First-principles data

We ran PBEsol on ordered Pd$_{2}$In$_{0.5}$Ga$_{0.5}$Al$_{2}$ [C2/m] (9 GPa) (remark: without LO-TO splitting) and found that its highest zone-center phonon frequency is 370 cm⁻¹.

When In$_{3}$Al$_{2}$P$_{4}$N [R3m] is calculated with PET-MAD-S 1.6 (machine-learned potential) (remark: without LO-TO splitting), the highest zone-center phonon frequency is 719 cm⁻¹.

We ran OFR2 on Sc$_{2}$GeSe [R$\bar{3}$m] (shear strain of +3.38% between the [0001] and [1$\bar{1}$00] directions) and found that its theoretical band gap is 0.00 eV.

When Bi$_{2}$O$_{2}$Te [I4/mmm] (uniaxial strain ∥ [001]: +2%) is calculated with r2SCAN, the density of states within about 0.2 eV of the Fermi level is 0.045 states/eV per atom, the energy relative to the unstrained cell is 2.224 meV/atom and the uniaxial stress, positive in tension is 1.715 GPa.

When ordered Cd$_{0.75}$Zn$_{0.25}$S [P$\bar{4}$3m] (3 GPa) is calculated with r2SCAN, the lattice constant a is 5.677 Å, the density is 4.819 g/cm³, the mean distance to the nearest neighbour is 2.390 Å, the shortest distance from Zn to its first shell of neighbours is 2.320 Å, the longest distance from Zn to its first shell of neighbours is 2.320 Å and the change in volume is -4.100 %.

When CuPSe [Pmn2$_{1}$] is calculated with HSE06 (remark: doubtful: it includes the strain energy of another functional's geometry), the formation energy is 0.06 eV per atom.

When Ba3GeN [Pm-3m] is calculated with HSE06, the density of states within about 0.2 eV of the Fermi level is 1.258 states/eV per atom.

When NaSnH [P2$_{1}$/m] is calculated with HLE17, the hole mass (harmonic mean over directions) is 0.168 m_e.

When LaSc$_{4}$ [I4/mmm] (uniaxial strain ∥ [001]: -1.2%) is calculated with PBEsol, the lattice constant a is 3.323 Å, the lattice constant c is 23.20 Å, the density is 4.133 g/cm³, the mean distance to the nearest neighbour is 3.230 Å, the shortest distance from Sc to its first shell of neighbours is 3.203 Å and the longest distance from Sc to its first shell of neighbours is 3.448 Å.

We ran PBEsol on CaZnSi [Imma] (at the lattice parameters of CaAlSi) and found that its resistivity at 300 K is 20.1 μΩ cm.

When Co$_{5}$Al$_{2}$In [I4/mmm] is calculated with HSE06, the net magnetic moment is 1.08 μB per atom.

When ordered Cd$_{0.25}$Zn$_{0.75}$O [P$\bar{4}$m2] (uniaxial strain ∥ [001]: +1%) is calculated with PBEsol, the volume is 12.7 Å³ per atom.

We ran r2SCAN on ordered Hf$_{0.2}$Zr$_{0.8}$ [Immm] (-2% equibiaxial strain in (010)) (remark: without LO-TO splitting) and found that its highest zone-center phonon frequency is 174 cm⁻¹.

When ordered AuSn$_{0.5}$Ge$_{0.5}$Te$_{2}$ [Fmm2] is calculated with PET-OMat-S (machine-learned potential), the formation energy is -0.07 eV per atom.

We ran SevenNet-0 (machine-learned potential) on LuSnSbO$_{6}$ [P312] (remark: without LO-TO splitting) and found that its highest zone-center phonon frequency is 627 cm⁻¹.

We ran r²SCAN+rVV10 on PtNi [R$\bar{3}$m] (-1% equibiaxial strain in (11$\bar{2}$0)) and found that its net magnetic moment is 0.56 μB per atom. As measured, unstrained Ni0.5Pt0.5 (alloy, Fm-3m) has a saturation moment per atom of 0.22 μB (average moment per atom).